HSE06+D3 predicts that C16H11BrO (space group P2_1/c) has a min. Br–1NN distance of 1.926 Å and a longest Br–neighbour distance in the first coordination sphere of 1.926 Å.
r2SCAN gives strontium metaniobate (SrNb2O6) (space group P-31m) (at 7.5 GPa) (remark: doubtful) a hole effective mass (harmonic mean over directions) of 1.123 mₑ.
HSE06 predicts that CaGeS2O8 (space group R-3m) has a calculated band gap of 4.88 eV.
r2SCAN predicts that C14 YOs2 (space group P63/mmc) (+3.6% biaxial strain in the (0001) plane) has a density of states within about 0.4 eV of the Fermi energy of 0.952 states/eV per atom, a strain energy per atom of 30.70 meV/atom and a half-trace of the in-plane stress tensor (compression negative) of 8.132 GPa.
HSE06 gives VRu3 (space group P6_3/mmc) (+5.4% shear strain between [0001] and [11-20]) a density of states within about 0.2 eV of the Fermi energy of 0.953 states/eV per atom.
mTASK gives CsNbI5Cl (space group P1) (remark: doubtful) a me* of 1.51 mₑ.
r2SCAN gives hexagonal ditantalum nitride (space group P-31m) (+1.2% uniaxial strain along [1-100]) a cell parameter a of 5.334 Å, a unit-cell parameter c of 4.916 Å, a ρ_calc of 15.58 g/cc, an average nearest-neighbor distance of 2.146 Å, a min. Ta–1NN distance of 2.130 Å and a longest Ta–neighbour distance in the first coordination sphere of 2.173 Å. In the lab, unstrained Ta2N (P-31m) shows a = 5.285, c = 4.919 Å. In the lab, unstrained Ta2N (phase not stated) shows a density of 15.46 g/cm³ (300 K).
r2SCAN gives Ba2IrO4 (space group I4/mmm) (+2% biaxial strain in the (001) plane, other dimensions held) a calculated band gap of 0.00 eV. As measured, Ba2IrO4 (I4/mmm) has a band gap of 0.11 eV (film, 295 K, optical absorption edge).